DFT results

crystal, symmetry, method, remark, top zone-centre optical mode [cm^-1], experiment
orthorhombic ZnAlON, No. 33, r²SCANh, without LO-TO splitting, 822, -
hexagonal InAlO3, No. 194, r2SCAN, without LO-TO splitting, 783, -
ScGa7N8, Cm, r2SCAN, without LO-TO splitting, 711, -
Bi3Fe2GaO9, Cc, r²SCAN+U, without LO-TO splitting, 667, -
monoclinic FeTi6SbO16, No. 12, r2SCAN, without LO-TO splitting, 804, -
hexagonal Cs2Ge4O9, No. 176, r²SCANh, without LO-TO splitting, 972, -
cubic Mo4SiO8, No. 216, r²SCANh, without LO-TO splitting, 799, -
B-Gd2O3, -, r2SCAN, without LO-TO splitting, 588, "Gd2O3 (Ia-3): highest zone-centre phonon 569 cm⁻¹ (powder, Raman)"
orthorhombic KBiTa4O4F16, No. 34, r²SCANh, without LO-TO splitting, 975, -
trigonal YTiTaO6, No. 147, r²SCANh, without LO-TO splitting, 776, -
Ca2Hg2Ti3GeO12, P21/c, r²SCANh, without LO-TO splitting, 818, -
hexagonal LaTa3O6, No. 193, HSE06, without LO-TO splitting, 696, -
tetragonal ZnBeTe2, No. 122, HSEsol, without LO-TO splitting, 488, -
tetragonal Bi2ZnO4, No. 130, r²SCANh, without LO-TO splitting, 600, -
calcite-type AlBO3, R-3c, r2SCAN, without LO-TO splitting, 1269, -
monoclinic Na2NiTiO4, No. 15, r²SCAN+U, without LO-TO splitting, 651, -